HfTi5N5 (P-1) by r²SCAN → density of states within about 0.4 eV of the Fermi energy 0.460 states/eV per atom
Al4InAu3Ca2 (P-4m2), neutral N interstitial, 30-atom cell by GGA-PBEsol → density of states within about 0.4 eV of the Fermi energy 0.407 states/eV per atom
SnFe3 (P63/mmc) by GGA-PBEsol → density of states within about 0.4 eV of the Fermi energy 0.774 states/eV per atom, spin polarization near E_F -23.62 %, maximum site-projected spin moment 2.246 μB [lab value: ordered moment = 2.2 μB (for Fe, saturation magnetisation)]
Sc5Si2Sb (Fmmm), Zr dopant on a Sc site (4-fold site), 1 in 20 by HSE → density of states within about 0.4 eV of the Fermi energy 0.833 states/eV per atom
Al2RhZr (P4/mmm), neutral Zr interstitial, 32-atom cell by MS0 → density of states within about 0.4 eV of the Fermi energy 0.495 states/eV per atom
Y3Pt2Ni (P4/mmm), Cu substituting for Ni, 25% Cu by optPBE-vdW (remark: doubtful: the k-mesh, or the interpolation on it, may be too coarse) → density of states within about 0.4 eV of the Fermi energy 0.649 states/eV per atom
CoPd5 (R32), Ir substituting for Co, 1 in 4 by HISS → density of states within about 0.4 eV of the Fermi energy 0.453 states/eV per atom, spin polarization near E_F -57.14 %, total magnetization of the cell 15.16 μB, maximum site-projected spin moment 2.702 μB
AlGa6La (P4/mmm), neutral Al vacancy, 32-atom cell by GGA-PBEsol → density of states within about 0.4 eV of the Fermi energy 0.370 states/eV per atom
SnPt6Zr (P4/mmm) by r²SCAN+SOC → density of states within about 0.4 eV of the Fermi energy 0.293 states/eV per atom
ZnCu6O8 (Fm-3m), Al dopant on a Zn site, 1 in 4 by r²SCAN+rVV10 → density of states within about 0.4 eV of the Fermi energy 0.442 states/eV per atom
WNb2CN2 (P-6m2), F dopant on a N site, 1 in 8 by r²SCAN → density of states within about 0.4 eV of the Fermi energy 0.306 states/eV per atom
AlGa2Au3 (Pmmn) by r²SCAN → density of states within about 0.4 eV of the Fermi energy 0.273 states/eV per atom
1T-SiTe2 by optB88-vdW (remark: doubtful) → density of states within about 0.4 eV of the Fermi energy 0.443 states/eV per atom
Al6Ga2Sr (P4/mmm), neutral Al vacancy (site 3 of 3), 36-atom cell by HSE (remark: doubtful) → density of states within about 0.4 eV of the Fermi energy 0.334 states/eV per atom
Nb2CN (P63/mmc) by SCAN+rVV10 → density of states within about 0.4 eV of the Fermi energy 0.373 states/eV per atom
YAu4Zn3 (R-3m), Zr substituting for Y, 1 in 4 by r²SCAN+SOC → density of states within about 0.4 eV of the Fermi energy 0.363 states/eV per atom
Pt3SSe3Te2 (Cm), Sb dopant on a Te site (site 2 of 2), 1 in 12 by HSE06+D3(BJ) → density of states within about 0.4 eV of the Fermi energy 0.143 states/eV per atom
Al8NiY2 (P4/mmm), neutral Al vacancy (site 3 of 3), 33-atom cell by rMS-RPBEl → density of states within about 0.4 eV of the Fermi energy 0.312 states/eV per atom
Al3Cu2Pt3 (P4mm), Co dopant on a Cu site (next to 8 Al and 4 Pt), 1 in 8 by r²SCAN+rVV10 → density of states within about 0.4 eV of the Fermi energy 0.361 states/eV per atom
Au2Nb (P6/mmm), Pt dopant on an Au site, 3.12% Pt by GAM (remark: doubtful: the cells may differ in a second way, such as a distortion that only some of them made, so their differences needn't come from the stated change) → density of states within about 0.4 eV of the Fermi energy 0.400 states/eV per atom
PdPtFe5Mn (Amm2), Ir dopant on a Pt site, 1 in 4 by GGA-PBEsol → density of states within about 0.4 eV of the Fermi energy 0.966 states/eV per atom, spin polarization near E_F -22.40 %, total magnetization of the cell 69.94 μB, maximum site-projected spin moment 3.240 μB
AlGaNbTi (Pmmm) by r²SCAN → density of states within about 0.4 eV of the Fermi energy 0.518 states/eV per atom
AlAu14Mg (P4/mmm) by HSE → density of states within about 0.4 eV of the Fermi energy 0.271 states/eV per atom
NbS (P-3m1), B dopant on a S site, 1 in 18 by GFN1-xTB (tight binding) → density of states within about 0.4 eV of the Fermi energy 1.666 states/eV per atom
TaPd14Cu (P4/mmm) by r²SCAN → density of states within about 0.4 eV of the Fermi energy 0.949 states/eV per atom
FeTa4P (P4/mcc), Pt dopant on a Fe site, 1 in 4 by DFT-LDA → density of states within about 0.4 eV of the Fermi energy 0.831 states/eV per atom
ZrTe3 (P21/m) by r²SCAN+D3(BJ) → density of states within about 0.4 eV of the Fermi energy 0.292 states/eV per atom
V2TiHfSe8, neutral Se vacancy (next to 2 Hf and 1 V) in a sheet, 36-atom cell by GGA-PBEsol (remark: doubtful) → density of states within about 0.4 eV of the Fermi energy 0.488 states/eV per atom, maximum site-projected spin moment 1.119 μB
Cd3Ni (Pm-3m), Au dopant on a Cd site, 16.7% Au by GGA-PBEsol → density of states within about 0.4 eV of the Fermi energy 0.475 states/eV per atom
Ni2CoW (I4/mmm), Cu dopant on a Ni site, 1 in 18 by OFR2 → density of states within about 0.4 eV of the Fermi energy 0.884 states/eV per atom
Bi4U3 (I-43d), Sn dopant on a Bi site, 12.5% Sn by GGA-PBEsol → density of states within about 0.4 eV of the Fermi energy 2.802 states/eV per atom, spin polarization near E_F 77.28 %, total magnetization of the cell 12.81 μB, maximum site-projected spin moment 2.026 μB
Pd4Ti3 (R-3) by vdW-DF3-opt2 → density of states within about 0.4 eV of the Fermi energy 1.111 states/eV per atom